Calculated properties

Compound, Symmetry, Theory, Result, observed
Pt2AgGa, P4/mmm, HSE06, "elastic stiffness c13 135.4 GPa; elastic stiffness c33 214.4 GPa; elastic stiffness c44 63.12 GPa; polycrystalline Poisson's ratio ν (Hill average) 0.345; polycrystalline longitudinal sound velocity 4.003 km/s; speed of sound (shear waves, polycrystal) 1.945 km/s", -
Ca₂H₂BrI, "P4mm, No. 99", PBEsol, "elastic stiffness c13 12.16 GPa; elastic stiffness c33 13.43 GPa; elastic stiffness c44 12.26 GPa; polycrystalline Poisson's ratio ν (Hill average) 0.194; polycrystalline longitudinal sound velocity 3.286 km/s; speed of sound (shear waves, polycrystal) 2.024 km/s", -
InGaAl2Sb4, P-42m, LDA, elastic stiffness c13 40.41 GPa; elastic stiffness c33 78.88 GPa; elastic stiffness c44 36.74 GPa; polycrystalline Poisson's ratio ν (Hill average) 0.273; Vickers hardness predicted by an empirical model 4.328 GPa; polycrystalline longitudinal sound velocity 4.268 km/s, -
SnZn₄Se₅, "I4̄, No. 82", PBEsol, "elastic stiffness c13 49.00 GPa; elastic stiffness c33 75.16 GPa; elastic stiffness c44 4.05 GPa; polycrystalline Poisson's ratio ν (Hill average) 0.441; polycrystalline longitudinal sound velocity 3.530 km/s; speed of sound (shear waves, polycrystal) 1.149 km/s", -
AgO (silver(II) oxide), "P4₂/mmc, No. 131", PBEsol, elastic stiffness c13 122.2 GPa; elastic stiffness c33 224.2 GPa; elastic stiffness c44 4.77 GPa; polycrystalline Poisson's ratio ν (Hill average) 0.460, -
SrCO₃ (strontium carbonate), "R3m, No. 160", BEEF-vdW, "elastic stiffness c13 24.32 GPa; elastic stiffness c33 49.16 GPa; elastic stiffness c44 19.34 GPa; polycrystalline Poisson's ratio ν (Hill average) 0.257; polycrystalline longitudinal sound velocity 4.844 km/s; speed of sound (shear waves, polycrystal) 2.772 km/s", "SrCO3 (Pnma): longitudinal speed of sound = 5.3 km/s (isotropic average from Brillouin elastic constants), transverse speed of sound = 2.8 km/s (isotropic average from Brillouin elastic constants)"
ordered Ti₁.₅Hf₀.₅Cu, "P4/mmm, No. 123", PBEsol, elastic stiffness c13 115.2 GPa; elastic stiffness c33 156.7 GPa; elastic stiffness c44 73.19 GPa; maximum local spin moment 0.618 μB; directionally averaged bare plasma frequency 3.347 eV; in-plane Drude plasma frequency 3.598 eV, -
SrLa₂S₂H₄, "I4/mmm, No. 139", PBEsol+D3(BJ)+SOC, "elastic stiffness c13 41.47 GPa; elastic stiffness c33 89.71 GPa; elastic stiffness c44 46.29 GPa; polycrystalline Poisson's ratio ν (Hill average) 0.229; polycrystalline longitudinal sound velocity 5.236 km/s; speed of sound (shear waves, polycrystal) 3.105 km/s", -
LuTlSSe, "P6̄m2, No. 187", PBEsol, "elastic stiffness c13 31.79 GPa; elastic stiffness c33 94.28 GPa; elastic stiffness c44 27.51 GPa; polycrystalline Poisson's ratio ν (Hill average) 0.263; polycrystalline longitudinal sound velocity 3.282 km/s; speed of sound (shear waves, polycrystal) 1.861 km/s", -
LuZrN₂, "R3̄m, No. 166", PBEsol, elastic stiffness c13 127.3 GPa; elastic stiffness c33 427.2 GPa; elastic stiffness c44 182.9 GPa; directionally averaged bare plasma frequency 6.456 eV; in-plane Drude plasma frequency 6.468 eV; c-axis unscreened plasma energy 6.431 eV, -
Cs₃AuCl₂, "I4/mmm, No. 139", rev-vdW-DF2, "elastic stiffness c13 2.45 GPa; elastic stiffness c33 32.91 GPa; elastic stiffness c44 3.15 GPa; polycrystalline Poisson's ratio ν (Hill average) 0.288; polycrystalline longitudinal sound velocity 2.236 km/s; speed of sound (shear waves, polycrystal) 1.221 km/s", -
CdPbPAs, "R3m, No. 160", PBEsol, "elastic stiffness c13 28.27 GPa; elastic stiffness c33 83.41 GPa; elastic stiffness c44 12.89 GPa; polycrystalline Poisson's ratio ν (Hill average) 0.345; polycrystalline longitudinal sound velocity 3.439 km/s; speed of sound (shear waves, polycrystal) 1.675 km/s", -
SrGeN2, I-42d, r²SCAN, "elastic stiffness c13 86.58 GPa; elastic stiffness c33 121.6 GPa; elastic stiffness c44 78.82 GPa; polycrystalline Poisson's ratio ν (Hill average) 0.280; polycrystalline longitudinal sound velocity 6.124 km/s; speed of sound (shear waves, polycrystal) 3.385 km/s", -
ordered IrIn₀.₅Al₀.₅, "P4/mmm, No. 123", HSE06, "elastic stiffness c13 175.8 GPa; elastic stiffness c33 297.2 GPa; elastic stiffness c44 104.5 GPa; polycrystalline Poisson's ratio ν (Hill average) 0.306; polycrystalline longitudinal sound velocity 4.935 km/s; speed of sound (shear waves, polycrystal) 2.609 km/s", -
ordered AgCl₀.₇₅Br₀.₂₅, "I4̄2m, No. 121", GFN1-xTB (tight binding), elastic stiffness c13 38.08 GPa; elastic stiffness c33 44.43 GPa; elastic stiffness c44 7.75 GPa; polycrystalline Poisson's ratio ν (Hill average) 0.435, -
BaNi₂Si, "R3̄m, No. 166", PBEsol, elastic stiffness c13 36.50 GPa; elastic stiffness c33 121.5 GPa; elastic stiffness c44 11.85 GPa; directionally averaged bare plasma frequency 5.119 eV; in-plane Drude plasma frequency 6.036 eV; c-axis unscreened plasma energy 2.397 eV, -
RbCuS, "P6₃/mmc, No. 194", PBEsol, "elastic stiffness c13 17.12 GPa; elastic stiffness c33 66.56 GPa; elastic stiffness c44 19.79 GPa; polycrystalline Poisson's ratio ν (Hill average) 0.249; polycrystalline longitudinal sound velocity 4.360 km/s; speed of sound (shear waves, polycrystal) 2.521 km/s", -
SrPtCu, P-6m2, PBEsol, elastic stiffness c13 44.19 GPa; elastic stiffness c33 79.73 GPa; elastic stiffness c44 29.60 GPa; directionally averaged bare plasma frequency 4.615 eV; in-plane Drude plasma frequency 5.104 eV; c-axis unscreened plasma energy 3.432 eV, -
BeCu₂Cl₄, "I4̄2m, No. 121", PBEsol, "elastic stiffness c13 31.28 GPa; elastic stiffness c33 52.31 GPa; elastic stiffness c44 21.23 GPa; speed of sound (shear waves, polycrystal) 2.006 km/s; Debye temperature ΘD from the average sound velocity 248.9 K", -
ScAlWO₆, "P3̄1c, No. 163", BEEF-vdW, "elastic stiffness c13 99.14 GPa; elastic stiffness c33 216.1 GPa; elastic stiffness c44 82.32 GPa; polycrystalline Poisson's ratio ν (Hill average) 0.276; polycrystalline longitudinal sound velocity 6.966 km/s; speed of sound (shear waves, polycrystal) 3.876 km/s", -
FrScSe2, R-3m, PBEsol, "elastic stiffness c13 25.01 GPa; elastic stiffness c33 93.44 GPa; elastic stiffness c44 27.08 GPa; polycrystalline Poisson's ratio ν (Hill average) 0.248; polycrystalline longitudinal sound velocity 3.533 km/s; speed of sound (shear waves, polycrystal) 2.044 km/s", -
Pd₂CuIn, "P4/mmm, No. 123", PBEsol, "elastic stiffness c13 136.9 GPa; elastic stiffness c33 216.6 GPa; elastic stiffness c44 87.79 GPa; polycrystalline Poisson's ratio ν (Hill average) 0.322; polycrystalline longitudinal sound velocity 4.797 km/s; speed of sound (shear waves, polycrystal) 2.459 km/s", -
BeAg₂Br₄, "I4̄2m, No. 121", PBEsol, "elastic stiffness c13 18.54 GPa; elastic stiffness c33 28.37 GPa; elastic stiffness c44 7.95 GPa; polycrystalline Poisson's ratio ν (Hill average) 0.373; polycrystalline longitudinal sound velocity 2.291 km/s; speed of sound (shear waves, polycrystal) 1.031 km/s", -
Be₂Zn₃Se₄Te, "R3m, No. 160", PBEsol, "elastic stiffness c13 36.82 GPa; elastic stiffness c33 130.7 GPa; elastic stiffness c44 29.70 GPa; polycrystalline Poisson's ratio ν (Hill average) 0.282; polycrystalline longitudinal sound velocity 4.649 km/s; speed of sound (shear waves, polycrystal) 2.562 km/s", -